First-principles data

* monoclinic SrLaO2(O2) (Cm, no. 8): r²SCAN+rVV10 atomic volume 16.3 Å³/atom
* orthorhombic Sr3CaS4 (Cmmm, no. 65): r²SCAN+rVV10 atomic volume 26.1 Å³/atom
* orthorhombic Lu3Pd2Ga9 (Immm, no. 71): DFT-r2SCAN atomic volume 17.4 Å³/atom
* monoclinic PrGd7Ga8O24 (Cm, no. 8): DFT-r2SCAN atomic volume 11.3 Å³/atom
* orthorhombic LiTaO3 (Pnma, no. 62): DFT-r2SCAN atomic volume 10.1 Å³/atom [observed: LiTaO3 (R3c): volume 10.56 Å³/atom (diffraction)]
* tetragonal K4IrO5 (I4, no. 79): DFT-r2SCAN atomic volume 17.4 Å³/atom
* tetragonal TbPd5Sn (P4/mmm, no. 123): DFT-r2SCAN atomic volume 18.0 Å³/atom
* tetragonal K2MgSnTe4 (I-42m, no. 121): DFT-HSE06 atomic volume 35.0 Å³/atom